Calculations on CsOsO4 [I41/a] with r²SCAN yield a minimum Os–O interatomic distance of 1.74 Å and a minimum Cs–O interatomic distance of 3.12 Å.

With r²SCAN, we obtain for Rb2ZnSi2O6 [C2221] a valence-band separation Ev1 − Ev2 of 0.00 eV.

Calculations on cubic spinel CaFe₂O₄ with r2SCAN+U yield a total magnetic moment per atom of 0.0 Bohr magnetons per atom.

With r²SCAN, we obtain for rhombohedral PtSnSi [R-3m] a Pt 5d orbital occupancy per atom of 8.9, a centroid of the occupied Pt 5d PDOS (EF = 0) of -4.65 eV, a Sn 5s orbital occupancy per atom of 1.6, a centroid of the occupied Sn 5s PDOS (EF = 0) of -6.86 eV, a Sn 5p orbital occupancy per atom of 2.5 and a centroid of the occupied Sn 5p PDOS (EF = 0) of -3.05 eV.

With r²SCAN, we obtain for tetragonal Ba₂Ru₂Ga₅ [P4/mmm] a shear modulus of 24.0 GPa, an elastic modulus (E) of 63.1 GPa, a negative ratio of transverse to axial strain of 0.31, a crystal density of 5.83 g/cm^3, a bulk modulus under hydrostatic loading of 51.2 GPa and a universal anisotropy index (5G_V/GR + KV/KR − 6) of 7.4.

With r2SCAN + spin-orbit coupling, we obtain for orthorhombic BiV₃O₉ [C222₁] an energy separation of the spin-split valence bands of 7 meV, a spin-splitting parameter α of the valence band of 0.06 eV Å, a CB spin splitting of 8 meV and a conduction-band spin-splitting coefficient α of 0.12 eV Å.

Calculations on the 119Sn Mössbauer spectrum of trigonal BiInSnCl₆ [P-31c] with r2SCAN+rVV10 yield an isomer shift at Sn nuclei (CaSnO₃ or SnO₂ standard) of 4.41 mm/s, an electric quadrupole splitting at the tin nucleus of -0.14 mm/s, a tin electric field gradient (Vzz) of 1.70 ×10²¹ V/m² and a tin electric field gradient (EFG) asymmetry parameter of 0.00.

Calculations on trigonal ordered Ba₀.₅Sr₀.₅ZnSn [P-3m1] with r²SCAN (remark: metallic, and in good metals electrons carry most of the heat) yield a bulk/shear modulus ratio of 1.32, a speed of longitudinal sound waves of 3.89 km s⁻¹, a transverse wave speed cT of 2.39 km s⁻¹, an average acoustic velocity of 2.64 km s⁻¹, a Debye characteristic temperature of 253 K and a κph,min of 0.50 W m⁻¹ K⁻¹.

Calculations on orthorhombic HoFeO₃ with HSE (remark: 4f levels left out) yield a calculated energy gap of 3.6 eV. As measured, it has a band gap of 2.07 eV (orthorhombic GdFeO3-type perovskite, powder, 300 K, UV-Vis-NIR absorption).

Calculations on tetragonal NiPd₃Zn₄ [I4/mmm] with r²SCAN yield a bandwidth of hyperbolic dispersion of 0.00 eV and a mean ε2 over 800–2500 nm (interband only, no Drude term) of 16.

With r2SCAN+rVV10, we obtain for rhombohedral Rb₅GaAs₂ [R-3m] a lightness (L*) of 37, an a* coordinate in CIELAB color space of 3, a CIELAB b* (+ yellow, − blue) of -28 and a colour coordinate C* (CIELAB) of 28.

Calculations on triclinic DyCuW₂O₈ [P-1] with r²SCAN yield an elastic stiffness C44 of 57.1 GPa, an elastic stiffness C55 of 60.1 GPa, an elastic stiffness C66 of 59.9 GPa, an elastic stiffness C14 of 11.6 GPa, an elastic stiffness C15 of 19.7 GPa and an elastic stiffness C16 of -10.3 GPa.

With r²SCAN, we obtain for orthorhombic Eu₂RhCuIn₄ [Amm2] a calculated energy gap of 0.0 eV.

With r²SCAN, we obtain for rhombohedral La₂YNi₉ [R-3m] a total magnetic moment per atom of 0.0 Bohr magnetons per atom.

With HSE, we obtain for trigonal Ca₉Sn₃N₂ [P-3m1] a calculated energy gap of 0.0 eV.

With r²SCAN, we obtain for monoclinic K₂Cu₅(OH)₄Cl₈·2H₂O [Pc] an effective valence band density of states (300 K) of 2.7e+20 cm^-3, a spacing between the uppermost valence band and the next one of like spin of 0.00 eV and a separation of the valence-band edges of the two spin channels of 0.02 eV.

With r2SCAN+rVV10, we obtain for Rb3BaMg2Cl9 [P-3m1] a formation energy per atom of -2.4 eV atom⁻¹.

With r2SCAN+rVV10, we obtain for TbAl3Cl12 [P3112] a Tb 5d orbital occupancy per atom of 1.6, an Al 3p orbital occupancy per atom of 1.4, a Cl 3p orbital occupancy per atom of 5.4 and an occupied Cl 3p band center relative to the valence band maximum of -1.83 eV.

With r²SCAN, we obtain for tetragonal LaMg₄Pt₂ [P4₂/mnm] a real part of the dielectric function at 633 nm of -8.2 and an imaginary dielectric function ε2(633 nm) of 18.

With r²SCAN, we obtain for tetragonal CaCu₂Ge₂ [P4/nmm] a formation energy per atom of -0.4 eV atom⁻¹.

Calculations on CuAgAl2 [P4/mmm] with r²SCAN yield an interband ε2 at 3 eV of 11 and an interband ε2 at 5 eV of 4.8.

Calculations on hexagonal La₆IrGe₂ [P-62m] with r²SCAN yield a crystal density of 7.51 g/cm^3.

With r2SCAN+rVV10, we obtain for monoclinic CuBi₂ [C2/m] a volume-normalised absorption cross-section of a small spherical particle in water over 400–700 nm of 10 μm²/μm³ and a volume-normalised absorption cross-section of a small spherical particle in water over 700–1350 nm of 3.2 μm²/μm³.

Calculations on rhombohedral Cu₂PtCl₆ [R-3] with r2SCAN+rVV10 yield an electron band mass of 2.10 m0.

Calculations on orthorhombic LiPbUS₄ [Imma] with r²SCAN yield a minimum Li–S interatomic distance of 2.55 Å, a minimum U–S interatomic distance of 2.55 Å and a minimum Pb–S interatomic distance of 2.83 Å.

Calculations on monoclinic Sn₆SbAs₂Te₃ [C2/m] with r2SCAN+rVV10 yield a Sn 5s orbital occupancy per atom of 1.7, a centroid of the occupied Sn 5s PDOS (EF = 0) of -6.51 eV, a Sn 5p orbital occupancy per atom of 2.1, a Sb 5s orbital occupancy per atom of 1.6, a centroid of the occupied Sb 5s PDOS (EF = 0) of -9.31 eV and a Sb 5p orbital occupancy per atom of 3.4.

With r2SCAN+rVV10, we obtain for rhombohedral BaHfSb₂ [R-3m] a real part of the dielectric function at 633 nm of 2.5 and an imaginary dielectric function ε2(633 nm) of 11.

With r2SCAN+rVV10, we obtain for monoclinic C₇H₆ClNO [P2₁/c] a mean atoms-in-molecules (AIM) charge on C of 0.10 e, a mean atoms-in-molecules (AIM) charge on H of 0.17 e, a mean atoms-in-molecules (AIM) charge on O of -0.77 e, a mean atoms-in-molecules (AIM) charge on N of -0.67 e and a mean atoms-in-molecules (AIM) charge on Cl of -0.26 e.

Calculations on monoclinic Ba₂Cu₂Te₂S [C2/m] with r2SCAN+rVV10 yield a volume per atom of 27 Å^3/atom.

With r²SCAN, we obtain for tetragonal Y₄ZrCo₅ [P4/mmm] a Fermi-level density of states of 0.43 per eV per atom.

With r2SCAN+rVV10, we obtain for LaInS2 [P63/mmc] a formation energy per atom of -1.6 eV atom⁻¹.

With r2SCAN+rVV10, we obtain for monoclinic LiGaI₄ [P2₁/c] an energy above the convex hull of 0.0 meV atom⁻¹, a cohesion energy of 2.59 eV atom⁻¹, a crystal density of 4.50 g/cm^3 and a ΔEf with SOC of -0.831 eV atom⁻¹.